DFT results

- tetragonal Sr2PtAgN in P4/mmm: PBEsol C33 279.5 GPa, C44 27.86 GPa, bare in-plane plasma frequency ωp,ab 3.418 eV, ρ0λ averaged over transport directions 18.05 10⁻¹⁶ Ω m², (ρλ)_ab 27.48 10⁻¹⁶ Ω m², c-axis resistivity–mean free path product 10.70 10⁻¹⁶ Ω m²
- LiIrSe2 in R-3m: DSH theoretical energy gap 1.98 eV
- SnGe8Pb3 in Pmm2: r2SCAN E_f 0.16 eV per atom
- V2S3Te in P3m1: rSCAN N(E) within ~0.2 eV of EF 0.520 states/eV per atom, spin polarization near EF 83.34 %, maximum atom-resolved spin moment 1.402 Bohr magnetons
- rhombohedral GaAlN2 in R-3m, +2.25% uniaxial strain along [0001]: HSE06 theoretical minimum direct band gap 3.735 eV
- InAl3P2Sb2 in Cm, +2% biaxial strain in the (001) plane: r2SCAN+SOC E_strained − E_unstrained 7.374 meV per atom, mean in-plane stress (negative in compression) 2.244 GPa
- β-cristobalite SiO2 in I-42d: HSE06 theoretical minimum direct band gap 7.594 eV [lab value: SiO2 (P42/mnm): optical gap = 8.75 eV (single crystal, 290 K, optical absorption threshold)]
- cubic HfPtNiZn in F-43m, +2% biaxial strain in the (111) plane: HSE12+SOC mean atomic volume 15.5 Å3/atom
- orthorhombic Sr2AgZn in Amm2: TPSS (remark: doubtful: it includes the strain energy of another functional's geometry) E_f -0.20 eV per atom
- orthorhombic Cs2AgAs in Cmcm, +4.5% biaxial strain in the (001) plane, other dimensions held: PBEsol lowest optical phonon frequency at Γ (imaginary shown as negative) 30.91 1/cm
- cubic FrCsAgGaF6 in F-43m: PET-MAD-S 1.6 (machine-learned potential) B0 48 GPa
- Ca6Si2SO in C2/m: PBEsol E_f -1.25 eV per atom